Simulation summary

Within DFT-PBE, B20 MnSi is found to have a cell length a of 4.528 angstrom, a ρ_calc of 5.938 g cm⁻³, a ⟨dNN⟩ of 2.287 angstrom, a min. Si–1NN distance of 2.287 angstrom and a longest Si–neighbour distance in the first coordination sphere of 2.800 angstrom. In experiments on it, a = 4.56 Å and the density is 5.9 g/cm³ (288 K). CoIr₂Si₆ (P3̄m1) ([11̄00] axis strained uniaxially by +2%) was studied in DFT-PBE, where its cell length a equals 4.008 angstrom, its unit cell dimension c equals 9.757 angstrom, its ρ_calc equals 7.609 g cm⁻³, its ⟨dNN⟩ equals 2.389 angstrom, its min. Si–1NN distance equals 2.294 angstrom and its longest Si–neighbour distance in the first coordination sphere equals 2.991 angstrom. KLaTi2O6 (Amm2) was studied in DFT-PBE, where its cell length a equals 7.860 angstrom, its length of lattice vector b equals 5.586 angstrom, its unit cell dimension c equals 5.605 angstrom, its ρ_calc equals 4.989 g cm⁻³, its ⟨dNN⟩ equals 2.066 angstrom and its min. K–1NN distance equals 2.753 angstrom. Within DFT-r2SCAN, AsGa₂P (Cm) is found to have a cell length a of 13.03 angstrom, a length of lattice vector b of 3.929 angstrom, a unit cell dimension c of 11.11 angstrom, a ρ_calc of 4.751 g cm⁻³, a ⟨dNN⟩ of 2.382 angstrom and a conventional unit cell angle β of 115.2 °.